First-principles data

Calculations on Zn$_2$Cd$_2$MgO$_5$ (space group R3m) with PBEsol yield a lowest optical phonon at the zone centre (negative if imaginary) of 32.86 cm⁻¹.
With HSE06, we obtain for CuYS$_2$ (space group P3m1) a lowest optical phonon at the zone centre (negative if imaginary) of 78.93 cm⁻¹.
Calculations on V$_3$Zr$_3$N$_4$ (space group R32) with PET-OMAD-S (machine-learned potential) yield a shear modulus (Hill average) of 117.3 GPa, a Young's modulus (Hill average) of 300.0 GPa, an elastic constant C11 of 373.4 GPa, an elastic constant C12 of 130.9 GPa, an elastic constant C13 of 164.1 GPa and an elastic constant C33 of 372.8 GPa.
Calculations on Sr2Sb5As (space group Cm) with r²SCAN+D3(BJ) yield an energy of formation of -0.56 eV/atom.
Calculations on CdSiF6 (space group R-3) with PET-MAD-S 1.6 (machine-learned potential) (remark: without LO-TO splitting) yield a top optical phonon of 699 cm-1.
Calculations on CaF2-type cobalt disilicide with SCAN yield a density of states within about 0.2 eV of the Fermi level of 0.322 states/eV per atom and a mean Fermi velocity of 7.914 10⁵ m/s.
With r²SCAN+D3(BJ), we obtain for hafnium trisulfide (HfS$_3$) (space group P2$_1$/m) (-1.5% [010] uniaxial strain) a volume of 20.1 Å³/atom.
Calculations on MgBaSb (space group I4/mmm) with HSE06 yield a volume of 32.8 Å³/atom.
With HSE06, we obtain for ZnPd$_3$ (space group Pm-3m) (ε$_{biax}$ = +0.75% in the (001) plane) a volume of 14.6 Å³/atom.
With LDA, we obtain for GaLiNa$_2$I$_4$ (space group I4/mmm) a mean electron mass of 0.23 m_e.
In the lab, RuAl (Pm-3m) shows a band gap of 0 eV (metallic, no gap). Calculations on RuAl (space group P213) with LDA yield a computed band gap of 0.00 eV.
Calculations on Hg$_2$Cd$_2$MgSe$_5$ (space group I-4m2) with vdW-DF yield an energy of formation of -0.66 eV/atom.
Experiment gives AlMo3 (Pm-3n) a band gap of 0 eV (A15, a metal, no gap). With rSCAN, we obtain for A15 AlMo$_3$ a computed band gap of 0.00 eV.
Calculations on NbRb$_2$CsSe$_3$Te (space group Cm) with PET-OMat-S (machine-learned potential) yield a volume of 41.7 Å³/atom.
Calculations on K2ThSnS4 (space group P2/m) with LDA yield a computed smallest direct gap of 1.644 eV.
Calculations on V$_2$NbTa$_3$N$_6$ (space group P-6) with LDA yield a volume of 10.3 Å³/atom.
Calculations on Pd$_2$LaBaSb$_2$ (space group P-3m1) with PET-OMat-S (machine-learned potential) (remark: without LO-TO splitting) yield a top optical phonon of 176 cm-1.
Calculations on Ca3MgCu2 (space group P4/mmm) (-0.5% biaxial strain in the (100) plane) with r²SCAN yield a density of states within about 0.2 eV of the Fermi level of 0.786 states/eV per atom.
With HSE06, we obtain for PdNa$_2$S$_2$ (space group Cmc2$_1$) an energy of formation of -0.99 eV/atom.
With PBEsol+D3(BJ)-ATM, we obtain for SnHf$_3$Se$_8$ (space group P2) a volume of 23.9 Å³/atom.
Calculations on RbLiCaTe2 (space group I-4m2) with PBEsol+D3(BJ) (remark: doubtful: it includes the strain energy of another functional's geometry) yield an energy of formation of -1.15 eV/atom.
Calculations on ordered Al$_{0.25}$In$_{0.75}$Se (space group Pm-3m) (fixed AlIn$_3$Te$_4$ cell) with PBEsol (remark: without LO-TO splitting) yield a top optical phonon of 110 cm-1.
With r²SCAN+rVV10, we obtain for BaFeRhP2 (space group I-4m2) (+0.5% uniaxial strain along [001]) a density of states within about 0.2 eV of the Fermi level of 0.371 states/eV per atom, an energy relative to the unstrained cell of 0.170 meV/atom and a uniaxial stress, positive in tension of 0.550 GPa.
Calculations on Ti$_4$N$_2$PSe (space group P-6m2) with vdW-DF3-opt2 yield an energy of formation of -1.58 eV/atom.